Benchmark for Ba2YbTaO6 (Fm-3m)

Lattice constant a. Calculations give 8.325 Å with HSE06+D3, 8.475 Å with B3LYP, 8.469 Å with DFT (PBE), 8.396 Å with HSE06 hybrid DFT, 8.426 Å with revPBE+D3, 8.384 Å with r2SCAN+D4, 8.396 Å with PBE0, 8.362 Å with DFT (PBEsol), 8.366 Å with r2SCAN0, 8.327 Å with HSEsol, 8.383 Å with r2SCAN meta-GGA, 8.527 Å with revPBE, 8.284 Å with DFT-LDA and 8.385 Å with r2SCANh. Measurements give 8.39 Å (diffraction).

Volume. Calculations give 14.73 Å³/atom with r2SCAN+D4, 14.8 Å³/atom with HSE06 hybrid DFT, 14.44 Å³/atom with HSEsol, 15.5 Å³/atom with revPBE, 14.52 Å³/atom with DFT (PBEsol), 14.43 Å³/atom with HSE06+D3, 15.12 Å³/atom with PET-OMat-S (machine-learned potential), 14.74 Å³/atom with r2SCANh, 14.79 Å³/atom with PBE0, 14.9 Å³/atom with PBE+D3, 15.67 Å³/atom with BLYP, 14.21 Å³/atom with DFT-LDA, 14.81 Å³/atom with r2SCAN meta-GGA and 15.18 Å³/atom with DFT (PBE). Measurements give 14.77 Å³/atom (diffraction).